Computed values

In₂NTe (R3̄m, no. 166) | PW91 | average DOS within approximately ±0.2 eV of the Fermi level: 0.407 states/eV per atom | ⟨vF⟩: 6.753 10⁵ m/s
L12 MnPt3 (Pm-3m) | PBE | crystallographic density Dx: 17.58 g/cc | mean NN distance: 2.776 Å | unit-cell parameter a: 3.925 Å | mean distance between the platinum site and the 12 closest atoms: 2.776 Å [measured: a = 3.89 Å]
PdNi₇Ge₄Si₄ (Pm, no. 6), (001)-plane biaxial strain: +0.75% | PBEsol | calculated band gap: 0.00 eV
BaSnS₂ (P2₁/c, no. 14), +2% uniaxial strain parallel to [010] | r²SCAN+rVV10 | conduction-band effective mass: 0.62 m_e
GeTiCSn (P3m1, no. 156) | PET-OMat-S (machine-learned potential) | volume per atom: 19.0 Å^3/atom
TiTaC (P3m1, no. 156) | RPBE (remark: doubtful: it includes the strain energy of another functional's geometry) | heat of formation: -0.61 eV atom⁻¹
SnGe (P-3m1) | PET-MAD-S 1.6 (machine-learned potential) | volume per atom: 29.1 Å^3/atom
C54 titanium disilicide (Fddd, no. 70), -1.2% uniaxial strain parallel to [100] | LDA | unit-cell parameter a: 4.678 Å | lattice constant b: 8.146 Å | c-axis lattice parameter: 8.465 Å | crystallographic density Dx: 4.285 g/cc | mean NN distance: 2.506 Å | shortest Si nearest-neighbour distance: 2.500 Å [measured: TiSi2 (Fddd): a = 4.8, b = 8.268, c = 8.552 Å (diffraction, on the paper's own axes); unstrained TiSi2 (Fddd): density 4.07 g/cm³]
hexagonal BaVSe₃, (0001)-plane biaxial strain: +1% | PBE | unit-cell parameter a: 7.082 Å | c-axis lattice parameter: 5.947 Å | crystallographic density Dx: 5.467 g/cc | mean NN distance: 2.723 Å | shortest V nearest-neighbour distance: 2.519 Å | d_max from V to its first coordination shell: 2.519 Å [measured: unstrained BaVSe3 (P63/mmc): a = 6.999, c = 5.862 Å (295 K)]
Cd₃Hg₃SSe₅ (P3m1, no. 156) | SevenNet-l3i5+D3(BJ) (machine-learned potential) | incompressibility: 50 GPa
rhombohedral Sb2Se3 (R-3m) | PBEsol+D3(BJ) | volume per atom: 24.8 Å^3/atom [measured: Sb2Se3 (Pnma): volume 26.92 Å³/atom (diffraction)]
Ta2AsP (Imm2), -1% biaxial strain in the (001) plane | rSCAN | calculated band gap: 0.00 eV